At the HSE06 level, Li2HgCl2 (space group I4/mmm) shows a calculated smallest direct band-gap energy E_g,dir of 3.40 eV.
At the r2SCAN level, Al1 In1 Li1 Rh1 (space group F4̄3m) shows an atomic volume of 15.2 Å3/atom.
According to HSE06, Al1 Cu1 I1 Sb1 (space group R3m) has an atomic volume of 29.1 Å3/atom.
At the rev-vdW-DF2 level, Ca1 N1 Sr1 (space group R3m) shows a net magnetic moment μ of 0.00 μB/atom.
At the r2SCAN level, Al1 O4 Ta1 (space group P2/c) (remark: without LO-TO splitting) shows an ω_max(Γ) of 863 cm⁻¹.
At the a learned potential, which relaxed it where DFT didn't level, Os1 Pd1 Sc2 (space group Fm3̄m) shows a volume of the structure optimised with an ML potential alone of 16.78 Å3/atom, a ΔE_f (MLIP-only relaxation) of -0.709 eV per atom and an energy above hull (E_hull) from relaxation with only a machine learning interatomic potential of 50 meV/atom.
According to r2SCAN, O8 Rb1 Se2 Tl1 (space group P321) has a net magnetic moment μ of 0.00 μB/atom.
According to r²SCAN, of the electrons alone, at long wavelengths, ordered In₀.₅Ga₀.₅Se (space group Pmn2₁) has a Δn of 0.650 and a refractive index n of 3.190.
At the r²SCAN+rVV10 with independent particles and HSE06's gap, where absorption reaches 1 per μm level, Au1 Ca1 Cl3 (space group P2/m) (gap: HSE06, wavelength: 589, thickness: 500) (remark: by direct transitions alone, 0.58 eV above the indirect gap) shows a photon energy at α = 1 × 10⁴ cm⁻¹ of 5.32 eV.
According to HSE06, Bi2O2Se (space group I4/mmm) has a calculated smallest direct band-gap energy E_g,dir of 2.13 eV.
According to PBEsol, In1 Na1 Pd4 Si1 (space group P4/mmm) has a phonon-limited resistivity along the most conductive direction at 300 K of 4.15 micro-ohm cm, a maximum-to-minimum directional resistivity ratio of 2.17, a resistivity due to phonon scattering at 77 K, calculated with Ziman's formula of 1.17 micro-ohm cm, a temperature coefficient of the phonon-limited resistivity at 300 K of 0.36 % per K, a Drude relaxation time at 300 K of 23.7 fs and a ħω_p (PBEsol) of 5.65 eV.
According to r2SCAN, C2 Cs1 La1 N4 (space group C2) has a net magnetic moment μ of 0.00 μB/atom.
At the r2SCAN level, Al1 Cu2 Li4 Sn1 (space group P4̄m2) shows a plasma frequency anisotropy ω_p,mid/ω_p,max along the principal axes of 1.
At the PBEsol level, Cu2 K1 Se2 (space group I4/mmm) shows an atomic volume of 20.7 Å3/atom. Experimentally, Cu2 K1 Se2 (Fmmm) has a volume of 21.91 Å³/atom (diffraction).
According to HSE06, Ba2 Cu1 F2 Sb1 (space group P6₃/mmc) has a calculated band gap of 1.08 eV.
According to r²SCAN+rVV10, Cl2 Nb1 S2 (space group C2/m) has an enthalpy of formation of -1.28 eV per atom.